According to HSE06 hybrid DFT, the (11-20) surface of Li2ZrF6 (space group P-31m) (10.0 Å film) has a calculated VBM–CBM gap of 8.1 eV. According to LAK, a neutral Sc vacancy (site 1 of 3) in Y2Sc3InN6 (space group Pm) (24-atom cell, from the pure elements) (remark: doubtful: it includes the strain energy of another functional's geometry) has an E_form of 9.1 eV. According to HSE06 hybrid DFT, a silver dopant on a strontium site (AgSr) (8-fold site) in B2 S5 Sr2 (space group P1) (1 out of 8) has a calculated widest band gap in the vicinity of the Fermi level of 2.535 eV, a calculated E_gap (HOMO-LUMO) of 0.830 eV, a net spin magnetization integrated over the cell of 1 Bohr magnetons and a highest spin moment of any atom of 0.230 Bohr magnetons. According to N12, Nb1 Sn1 Ti2 (space group Ama2) has an average DOS within approximately ±0.2 eV of the Fermi level of 1.626 states/eV per atom. According to DFT-LDA, Sn1 Ti3 (100) (space group I4/mmm) (slab thickness = 6.0 Å) has a vacuum work function of 4.1 eV. According to DFT (PBEsol), a platinum dopant on a zirconium site (PtZr) in O2 Zr1 (space group Pca2₁) (1 out of 16) has a substitution energy E_sub of 9.6 eV. According to HSE06 hybrid DFT, MnO (space group P-62m) has a volume of 12 Å3/atom. As measured, MnO (Fm-3m) has a volume of 10.96 Å³/atom (diffraction). According to LC-ωPBE, ZnGePAs (space group Cc) has a calculated VBM–CBM gap of 5.9 eV.